crystal, space group, system, theory, result, experiment
TaWAl6, Cmmm, -, PW91, density of states within about 0.2 eV of the Fermi level 0.366 states/eV per atom, -
ordered W0.5Mo0.5N, No. 44, -, r2SCAN, "density of states within about 0.2 eV of the Fermi level 0.511 states/eV per atom; mean Fermi velocity 5.957 10⁵ m/s; Drude plasma energy (mean over directions) 7.247 eV; resistivity times mean free path, ρλ (mean over directions) 6.158 10⁻¹⁶ Ω m²", -
NbTi2CN2, No. 139, on the lattice of Ti2HfCN2, vdW-DF-C09, density of states within about 0.2 eV of the Fermi level 0.363 states/eV per atom, -
gamma-molybdenum monocarbide, -, at 5 GPa, PBEsol, density of states within about 0.2 eV of the Fermi level 0.205 states/eV per atom; mean Fermi velocity 5.818 10⁵ m/s; shear modulus (Hill average) 265.4 GPa; Young's modulus (Hill average) 650.1 GPa; elastic constant C11 681.8 GPa; elastic constant C12 243.6 GPa, -
ordered Hf0.5Zr0.5C, No. 141, -, LDA, density of states within about 0.2 eV of the Fermi level 0.144 states/eV per atom, -
AlB2-type hafnium diboride, No. 191, at 7.5 GPa, PBEsol, "density of states within about 0.2 eV of the Fermi level 0.096 states/eV per atom; Drude plasma energy (mean over directions) 4.803 eV; Drude plasma energy (in the basal plane) 4.895 eV; Drude plasma energy (along c) 4.614 eV; resistivity times mean free path, ρλ (mean over directions) 21.37 10⁻¹⁶ Ω m²; resistivity times mean free path, ρλ (in the basal plane) 20.55 10⁻¹⁶ Ω m²", -
β-elemental tin, -, -, PBEsol, density of states within about 0.2 eV of the Fermi level 0.471 states/eV per atom; mean Fermi velocity 12.85 10⁵ m/s; elastic constant C11 63.81 GPa; elastic constant C12 73.61 GPa; elastic constant C13 33.58 GPa; elastic constant C33 96.57 GPa, "C11 73.5 GPa (tetragonal, single crystal, 293 K), C12 59.8 GPa (tetragonal, single crystal, 298 K), C13 44 GPa (white tin, single crystal, 288 K), C33 90.6 GPa (tetragonal, single crystal, 298 K)"
ordered Zr0.75Ti0.25N, No. 221, -, PBE, density of states within about 0.2 eV of the Fermi level 0.400 states/eV per atom, -
SnGe, F-43m, -3% biaxial strain in the (001) plane, SCAN, density of states within about 0.2 eV of the Fermi level 0.033 states/eV per atom, -
AuIn2, Fm-3m, -2% uniaxial strain along [110], PBEsol+D3(BJ), density of states within about 0.2 eV of the Fermi level 0.348 states/eV per atom; mean Fermi velocity 11.32 10⁵ m/s, -
Al2NP, R-3m, -, PBEsol, "density of states within about 0.2 eV of the Fermi level 0.205 states/eV per atom; mean Fermi velocity 8.195 10⁵ m/s; Drude plasma energy (mean over directions) 5.765 eV; Drude plasma energy (in the basal plane) 6.245 eV; Drude plasma energy (along c) 4.659 eV; resistivity times mean free path, ρλ (mean over directions) 13.08 10⁻¹⁶ Ω m²", -
WHfC2, No. 164, on the lattice of HfTaC2, PBEsol, "density of states within about 0.2 eV of the Fermi level 0.416 states/eV per atom; mean Fermi velocity 3.764 10⁵ m/s; Drude plasma energy (mean over directions) 3.721 eV; Drude plasma energy (in the basal plane) 3.680 eV; Drude plasma energy (along c) 3.801 eV; resistivity times mean free path, ρλ (mean over directions) 14.55 10⁻¹⁶ Ω m²", -
Li, Fm-3m, -, PBE, "density of states within about 0.2 eV of the Fermi level 0.490 states/eV per atom; mean Fermi velocity 7.999 10⁵ m/s; Drude plasma energy (mean over directions) 6.713 eV; resistivity times mean free path, ρλ (mean over directions) 9.268 10⁻¹⁶ Ω m²", Li (Im-3m): plasma energy 6.4 eV (by fitting optical data)
Heusler Ni2LiGe, -, -, PBEsol, density of states within about 0.2 eV of the Fermi level 0.622 states/eV per atom; mean Fermi velocity 4.826 10⁵ m/s; shear modulus (Hill average) 46.99 GPa; Young's modulus (Hill average) 127.7 GPa; elastic constant C11 164.8 GPa; elastic constant C12 144.4 GPa, -
B2 MgAg, Pm-3m, at 5 GPa, LDA, density of states within about 0.2 eV of the Fermi level 0.259 states/eV per atom; mean Fermi velocity 12.95 10⁵ m/s, -
TiWHfC3, No. 156, on the lattice of HfWVC3, PBEsol, "density of states within about 0.2 eV of the Fermi level 0.256 states/eV per atom; Drude plasma energy (mean over directions) 4.416 eV; Drude plasma energy (in the basal plane) 4.426 eV; Drude plasma energy (along c) 4.395 eV; resistivity times mean free path, ρλ (mean over directions) 14.27 10⁻¹⁶ Ω m²; resistivity times mean free path, ρλ (in the basal plane) 13.96 10⁻¹⁶ Ω m²", -
kotulskite (palladium monotelluride), -, -3.6% uniaxial strain along [0001], optB88-vdW, "density of states within about 0.2 eV of the Fermi level 0.551 states/eV per atom; mean Fermi velocity 5.603 10⁵ m/s; energy relative to the unstrained cell 8.730 meV/atom; uniaxial stress, positive in tension -3.478 GPa", -
C15 Ir2Sr, -, -, r2SCAN+SOC, density of states within about 0.2 eV of the Fermi level 0.975 states/eV per atom, -
rock salt zirconium(IV) carbide, -, +3.38% shear strain between [110] and [001], PBE, "density of states within about 0.2 eV of the Fermi level 0.154 states/eV per atom; mean Fermi velocity 5.336 10⁵ m/s; Drude plasma energy (mean over directions) 3.209 eV; resistivity times mean free path, ρλ (mean over directions) 30.66 10⁻¹⁶ Ω m²; energy relative to the unstrained cell 7.187 meV/atom; shear stress 5.214 GPa", -
rock salt lanthanum monosulphide, -, +1% biaxial strain in the (001) plane, PBEsol, "density of states within about 0.2 eV of the Fermi level 0.572 states/eV per atom; mean Fermi velocity 6.914 10⁵ m/s; Drude plasma energy (mean over directions) 5.774 eV; Drude plasma energy (in the basal plane) 5.724 eV; Drude plasma energy (along c) 5.872 eV; resistivity times mean free path, ρλ (mean over directions) 11.07 10⁻¹⁶ Ω m²", -
rock-salt SnAs, Fm-3m, +1% uniaxial strain along [001], PBE, "density of states within about 0.2 eV of the Fermi level 0.333 states/eV per atom; mean Fermi velocity 14.33 10⁵ m/s; energy relative to the unstrained cell 1.029 meV/atom; uniaxial stress, positive in tension 1.326 GPa", -
γ-vanadium dihydride, No. 225, -, LDA, density of states within about 0.2 eV of the Fermi level 0.444 states/eV per atom; mean Fermi velocity 3.603 10⁵ m/s, -
WGeSi, No. 107, -, AM05, density of states within about 0.2 eV of the Fermi level 0.163 states/eV per atom; mean Fermi velocity 5.011 10⁵ m/s, -
AlPtNi, No. 107, -, r2SCAN, "density of states within about 0.2 eV of the Fermi level 0.421 states/eV per atom; mean Fermi velocity 5.484 10⁵ m/s; Drude plasma energy (mean over directions) 5.854 eV; Drude plasma energy (in the basal plane) 5.782 eV; Drude plasma energy (along c) 5.995 eV; resistivity times mean free path, ρλ (mean over directions) 9.639 10⁻¹⁶ Ω m²", -
TiP-type zirconium monoarsenide, No. 194, +3.6% biaxial strain in the (0001) plane, r2SCAN, "density of states within about 0.2 eV of the Fermi level 0.373 states/eV per atom; energy relative to the unstrained cell 30.02 meV/atom; mean in-plane stress, positive in tension 6.297 GPa", -
AuTa3, No. 223, on the lattice of Zr3Au, PBEsol, density of states within about 0.2 eV of the Fermi level 1.543 states/eV per atom, -
C15 HfW2, Fd-3m, +0.5% uniaxial strain along [111], optB88-vdW, density of states within about 0.2 eV of the Fermi level 0.434 states/eV per atom, -
CsN2, No. 139, -, revPBE, "density of states within about 0.2 eV of the Fermi level 0.873 states/eV per atom; mean Fermi velocity 2.907 10⁵ m/s; Drude plasma energy (mean over directions) 2.968 eV; Drude plasma energy (in the basal plane) 2.525 eV; Drude plasma energy (along c) 3.697 eV; resistivity times mean free path, ρλ (mean over directions) 18.83 10⁻¹⁶ Ω m²", -
ZrTi2HfN4, P4mm, -, revPBE, density of states within about 0.2 eV of the Fermi level 0.407 states/eV per atom, -
TiNaSe2, No. 166, -, PBEsol, density of states within about 0.2 eV of the Fermi level 0.571 states/eV per atom; mean Fermi velocity 2.868 10⁵ m/s; spin polarisation near the Fermi level 22.11 %; largest spin moment on one atom 0.390 μB; Drude plasma energy (mean over directions) 2.697 eV; Drude plasma energy (in the basal plane) 3.234 eV, -
ZnPb2STe2, No. 164, on the lattice of Pb2SnSTe2, LDA, density of states within about 0.2 eV of the Fermi level 0.021 states/eV per atom, -
L12 ScAl3, Pm-3m, -, r2SCAN, "density of states within about 0.2 eV of the Fermi level 0.290 states/eV per atom; mean Fermi velocity 8.238 10⁵ m/s; Drude plasma energy (mean over directions) 5.913 eV; resistivity times mean free path, ρλ (mean over directions) 13.25 10⁻¹⁶ Ω m²", -